Calculated properties

Q: What does PBEsol give for I₆MgRbSb (No. 149) (at 8 gigapascals) (remark: without LO-TO splitting)?
A: The highest Γ-point phonon frequency is 288 cm^-1.

Task: estimate the HSE06 result for Ca2PdInN (P4/mmm) (remark: without LO-TO splitting).
Answer: highest Γ-point phonon frequency 374 cm^-1

Task: estimate the r2SCAN result for Au₃Ti (No. 221) (remark: without LO-TO splitting).
Answer: highest Γ-point phonon frequency 174 cm^-1

Q: What does PBEsol give for At₃CsRb₂ (No. 164) (under biaxial strain of +0.5% in the (0001) plane) (remark: without LO-TO splitting)?
A: The highest Γ-point phonon frequency is 80 cm^-1.

Q: What does PET-OMat-S+D3(BJ) (machine-learned potential) give for AgS₂Sc (No. 5) (remark: without LO-TO splitting)?
A: The highest Γ-point phonon frequency is 325 cm^-1.

Q: What does PET-OMAD-S (machine-learned potential) give for Ag₂GaTi₃ (No. 123) (remark: without LO-TO splitting)?
A: The highest Γ-point phonon frequency is 261 cm^-1.

Task: estimate the PET-OMat-S (machine-learned potential) result for ScCu4Ga (F-43m) (remark: without LO-TO splitting).
Answer: highest Γ-point phonon frequency 330 cm^-1

Q: What does HSE06+D3 give for BCl (No. 137) (at 0.5 gigapascals) (remark: without LO-TO splitting)?
A: The highest Γ-point phonon frequency is 1395 cm^-1.
Measurements on BCl (P42/nmc) at ambient pressure find a highest zone-centre phonon of 1302 cm⁻¹ (Raman and infrared spectroscopy).